Simulation summary

Within PET-OMat-S (machine-learned potential), tetragonal Pb3SSe2 (space group I4/mmm, #139) is found to have a heat of formation of -0.55 eV per atom.
Within PET-OMat-S (machine-learned potential), trigonal ordered Cd0.875Zn0.125Se (space group P3m1, #156) (remark: without LO-TO splitting) is found to have an ω_max(Γ) of 206 cm^-1.
Within HSE06@PBE, orthorhombic GeO2 (space group Pccn, #56) is found to have a calculated lowest direct bandgap of 5.196 eV. In the lab, GeO2 (rutile, P42/mnm) shows a band gap of 4.68 eV (10 K, optical absorption).
trigonal ordered Mg0.5Cd0.5Se (space group P3m1, #156) (+1.5% biaxial strain in the (11-20) plane, other dimensions held) was studied in PET-OMat-S (machine-learned potential), where its E_strained − E_unstrained equals 3.899 meV/atom and its mean in-plane stress (negative in compression) equals 1.431 GPa.